[r2SCAN] trigonal Li₅Sc₂Zr₃S₁₀ [P3m1]: mean atomic volume = 18 Å³/atom
[HSE06] ZrCuSiAs-type LaMnAsO [P4/nmm]: calculated energy band gap = 1.7 eV [measured: band gap 1.1 eV (ZrCuSiAs type, approximate value)]
[r2SCAN+rVV10] CrMnAs [P4/nmm]: ΔE_f = -0.3 eV atom⁻¹
[HSEsol] orthorhombic CsCu₂Cl₃ [Cmcm]: calculated energy band gap = 3.6 eV [measured: CsCu2Cl3 (Cmcm): optical gap 4.33 eV (film, 90 K, optical absorption)]
[r2SCAN] orthorhombic Sc₅Re₂C₇ [Cmmm]: calculated energy band gap = 0.0 eV
[r2SCAN] monoclinic LiCr₂O₄ [P2₁/c]: maximum atomic magnetic moment μ_max = 2.04 Bohr magnetons, magnetization = 0.00 T, unsigned degree of spin polarisation at E_F = 0.0 %, energy by which FM order is favored over the best competing order = -6 meV per magnetic atom
[r2SCAN] cubic V₃Co [Pm3̄n]: ΔE_f = -0.2 eV atom⁻¹
[HSEsol] tetragonal ZnInAlTe₄ [I4̄]: net spin moment = 0.0 μB/atom